First-principles data

Formula	Space group	Case	Theory	Result	experiment
Hf2RhZn	Fm-3m	-	HSE06	C44 30.60 GPa; ν_H 0.394; longitudinal sound speed in the polycrystalline material 4.001 km/s; shear sound speed (polycrystalline) 1.671 km/s; θ_D from elastic constants 215.6 K	-
Sc₅Ni₃ intermetallic	P4/mmm	-	PET-OMat-S (machine-learned potential)	C44 36.18 GPa; ν_H 0.311; longitudinal sound speed in the polycrystalline material 5.058 km/s; shear sound speed (polycrystalline) 2.650 km/s; θ_D from elastic constants 334.3 K	-
Sc₄Co intermetallic	I4/m	-	MACE-MPA-0 (machine-learned potential)	C44 25.30 GPa; ν_H 0.335; longitudinal sound speed in the polycrystalline material 4.705 km/s; shear sound speed (polycrystalline) 2.345 km/s; θ_D from elastic constants 284.3 K	-
CaMgGe (calcium magnesium germanide)	P4/nmm	-	PBEsol	C44 35.15 GPa; ν_H 0.210; longitudinal sound speed in the polycrystalline material 5.380 km/s; shear sound speed (polycrystalline) 3.260 km/s; θ_D from elastic constants 376.2 K	-
AlBPSb	P3m1	-	SevenNet-l3i5 (machine-learned potential)	C44 30.12 GPa; ν_H 0.297; Vickers hardness H_V from an empirical formula 5.613 GPa; longitudinal sound speed in the polycrystalline material 5.653 km/s; shear sound speed (polycrystalline) 3.037 km/s; θ_D from elastic constants 374.3 K	-
iron monosilicide	Pm3̄m	under 9 GPa pressure	PBEsol	C44 132.5 GPa; ν_H 0.292; longitudinal sound speed in the polycrystalline material 8.377 km/s; shear sound speed (polycrystalline) 4.538 km/s; θ_D from elastic constants 702.6 K	FeSi (P213) at ambient pressure: Debye temperature = 690 K (from elastic constants, ultrasonic elastic constants)
Ba₂Sb (barium antimonide)	Fm3̄m	-	PBEsol	C44 6.51 GPa; ν_H 0.351; longitudinal sound speed in the polycrystalline material 2.800 km/s; shear sound speed (polycrystalline) 1.341 km/s; θ_D from elastic constants 126.6 K	-
Cs2CuAuBr6	I4/mmm	-	MACE-MPA-0 (machine-learned potential)	C44 2.94 GPa; ν_H 0.313; longitudinal sound speed in the polycrystalline material 1.982 km/s; shear sound speed (polycrystalline) 1.033 km/s; θ_D from elastic constants 104.4 K	-